DFT results

LiAl3 (space group I4/mmm) / RPBE / electronic density of states near the Fermi level (within about 0.2 eV): 0.348 states/eV per atom / mean Fermi velocity ⟨vF⟩: 10.65 10⁵ m/s
CrFeBSb (space group Pmn21) / r2SCAN meta-GGA (remark: doubtful: it includes the strain energy of another functional's geometry) / E_f: 0.28 eV per atom
Ti2TaVGe2Si6 (space group C2), under uniaxial strain of -3% in the [010] direction / DFT (PBEsol) / electronic density of states near the Fermi level (within about 0.4 eV): 0.320 states/eV per atom / strain energy Es: 13.62 meV atom⁻¹ / uniaxial stress (tension positive): -10.68 GPa
WMoSeTe3 (space group P3m1), under an applied pressure of 1 GPa / DFT-LDA / computed minimum vertical band gap: 0.803 eV
HfPtS4 (space group P2/m) / HSE06 hybrid DFT / computed Eg: 1.37 eV
ordered Mg0.5Hg0.5Se (space group R3m) / r2SCAN meta-GGA / calculated density: 5.703 g/cm^3 / ⟨dNN⟩: 2.603 angstrom / a-axis length: 4.303 angstrom / c-axis lattice parameter: 20.86 angstrom / mean Se-site bond distance (CN = 4): 2.628 angstrom
YH2F (space group P4/mmm) / DFT (PBEsol) / E_f: -1.50 eV per atom
SiGe (space group P3m1) / GW (G0W0 from PBE) (remark: doubtful: the step to a band edge, which was taken from another method's bands, may not hold here) / computed Eg: 0.58 eV [measured: Si0.5Ge0.5 (alloy, amorphous): optical gap = 1.43 eV (film, hydrogenated a-Si,Ge:H, about 50 at.% Ge, magnetron sputtered, Tauc plot)]
LaSc2AlO6 (space group Pmn21) / MACE-MPA-0 (machine-learned potential) / volume: 12.4 A^3/atom
AuSbS2 (space group C2/m) / PBE+D3 / DOS(EF): 0.226 states/eV per atom / mean Fermi velocity ⟨vF⟩: 8.375 10⁵ m/s
La4FeCoO8 (space group Cmmm) / PBE+U / net spin moment: 0.21 μB/atom
tantalum dioxyfluoride (TaO2F) (space group P42/mmc), biaxially strained by -2.4% in the (100) plane / PET-MAD-S 1.6 (machine-learned potential) / volume: 14.3 A^3/atom
ordered Hg0.5Zn0.5S (space group R3m) / DFT-LDA (remark: without LO-TO splitting) / highest Γ-point phonon frequency: 336 cm^-1
ScLiSTe (space group Pmm2) / DFT (PBEsol) / volume: 21.7 A^3/atom
nitratine (sodium nitrate) (space group R-3c), biaxially strained by -0.75% in the (11-20) plane / DFT-LDA (remark: doubtful) / directionally averaged hole effective mass (harmonic mean): 6.559 m₀
CaMg2N2 (space group P-3m1) / DFT (PBE) / ΘD (elastic): 696.4 K
zirconium dioxide (ZrO2) (space group Pca21) / SevenNet-0+D3(BJ) (machine-learned potential) / E_f: -3.42 eV per atom [measured: ZrO2 (monoclinic, P21/c): formation enthalpy = -262.3 kcal/mol, or -3.791 eV/atom (298 K)]
Nb3V2N5 (space group I4/mmm), (001) biaxial strain, ε∥ = -1.5%, ε⊥ = 0 / DFT (PBEsol) / net spin moment: 0.14 μB/atom
MgSnO2 (space group P4mm) / vdW-DF2 / E_f: -2.03 eV per atom
gallium arsenide (GaAs) (space group P63/mmc) / SevenNet-l3i5 (machine-learned potential) / volume: 19.9 A^3/atom [measured: GaAs (F-43m): volume = 22.59 Å³/atom (diffraction)]
Zn2HgSeTe2 (space group I-4m2) / PET-OMAD-S (machine-learned potential) / E_f: -0.37 eV per atom
ordered Sn0.125Ge0.125Si0.75 (space group Cm), biaxially strained by +1.6% in the (010) plane / GLLB-SC / computed Eg: 0.53 eV
WMoSe4 (space group C2/m), -4.5% uniaxial strain along [010], other dimensions held / GFN1-xTB (tight binding) / directionally averaged hole effective mass (harmonic mean): 0.586 m₀ / strain energy Es: 21.43 meV atom⁻¹ / uniaxial stress (tension positive): -8.476 GPa
Pt2PdNiSi4 (space group Pm), biaxially strained by +2% in the (001) plane / PET-OMat-S (machine-learned potential) / strain energy Es: 8.193 meV atom⁻¹ / avg. in-plane stress (+ = tension): 4.458 GPa
platinum silicide (PtSi) (space group P213) / DFT (PBE) / calculated density: 12.17 g/cm^3 / ⟨dNN⟩: 2.463 angstrom / a-axis length: 4.957 angstrom / mean Pt-site bond distance (CN = 13): 2.913 angstrom [measured: PtSi (MnP type, Pnma): density = 12.394 g/cm³ (X-ray density)]
lanthanum yttrium oxide (LaYO3) (space group P-3m1) / DFT-LDA (remark: without LO-TO splitting) / highest Γ-point phonon frequency: 553 cm^-1
mercury(I) chloride (HgCl) (space group I4/mmm), (100) biaxial strain, ε∥ = +2%, ε⊥ = 0 / r2SCAN+D3(BJ) (remark: doubtful) / effective mass of electrons: 0.78 m₀
Ta2NbMoP4 (space group P3m1), biaxially strained by +1.5% in the (0001) plane / WC / volume: 15.6 A^3/atom
WCu (space group P4/nmm) / LAK / volume: 14.4 A^3/atom
TiPdSi2 (space group Pmc21) / DFT (PBEsol) / electronic density of states near the Fermi level (within about 0.2 eV): 0.435 states/eV per atom
Hf2Rh3Zn3 (space group P4mm) / DFT (PBE) / a-axis length: 3.977 angstrom / c-axis lattice parameter: 8.086 angstrom / calculated density: 11.19 g/cm^3 / ⟨dNN⟩: 2.740 angstrom / shortest Rh–neighbor distance in the first coordination shell: 2.673 angstrom / longest Rh–X distance (X = first-shell neighbor): 2.832 angstrom
2H-CuInO2 (space group P63/mmc) / PET-MAD-S 1.6 (machine-learned potential) / Voigt–Reuss–Hill shear modulus: 36.75 GPa / VRH Young's modulus: 101.0 GPa / elastic stiffness c11: 177.2 GPa / elastic stiffness c12: 77.41 GPa / elastic stiffness c13: 109.3 GPa / elastic stiffness c33: 332.3 GPa